Simulation summary

URu2Si2 (space group I4/mmm), no spin by r²SCAN -> volume 16.1 Å³ per atom [experiment: URu2Si2 (I4/mmm): volume = 16.40 Å³/atom (diffraction)]
Ag2BeI4 (space group I-42m) by r2SCAN+rVV10 -> energy of formation -0.38 eV per atom
Mn3AgO6 (space group No. 10) by r2SCAN+U -> net moment 0.10 μB per atom
TaTe2 (space group No. 160) by r2SCAN+rVV10 -> volume 27.6 Å³ per atom [experiment: TaTe2 (C2/m): volume = 26.32 Å³/atom (diffraction)]
Al6Sc3Si2 (space group No. 12) by GGA-PBE -> density 3.06 g/cm³, cohesive energy 4.30 eV/atom, states at Fermi level 0.37 per eV per atom
SiH3(OH) (space group Cc) by HSE -> computed least direct gap 6.79 eV
Sn4NiK4 (space group No. 86) by r²SCAN -> net moment 0.00 μB per atom
CsTlY2Te4 (space group P2/m) by r2SCAN+rVV10 -> computed band gap 1.36 eV